First-principles data

- CsF₂Tl (C2/m): HSE06 smallest interatomic separation 2.364 Å
- AuBiOS (Cmme), N substituting for O, 25% N: r2SCAN unit-cell edge length a 5.757 Å, unit-cell edge length b 5.604 Å, c-axis lattice parameter 9.359 Å, average distance from the dopant site to its 4 nearest neighbors 2.280 Å, atomic volume change ΔΩ/Ω_0 2.349 %
- In₂ScZn (Cmcm), point defect Hᵢ×, 32-atom supercell, referenced to the pure elements: r2SCAN ΔE_f 0.43 eV
- Hf2TiRh3 (P4/mmm): OFR2 (remark: doubtful: it includes the strain energy of another functional's geometry) formation energy per atom -0.79 eV atom⁻¹
- CoRh₄ (I4/m): BEEF-vdW near-Fermi-level density of states (DOS, window half-width ≈ 0.4 eV) 1.417 states/eV per atom, spin polarisation near the Fermi level -3.26 %, highest spin magnetic moment among all atomic sites 1.659 μB
- Ba₂Cu₂S₅Th (010) surface (C2/m), 8.1 Å thick: N12 calculated band gap 1.18 eV; vs measured: bulk Ba2Cu2S5Th (C2/m): band gap 1.86 eV (single crystal, single-crystal optical measurement)
- CrMg₂S₈Y₃ (R-3m), point defect v_Mg×, 28-atom supercell, referenced to the pure elements: SevenNet-l3i5 (machine-learned potential) ΔE_f 4.06 eV
- RhIn2 (P-62m): HSE06 (remark: doubtful: it includes the strain energy of another functional's geometry) formation energy per atom -0.43 eV atom⁻¹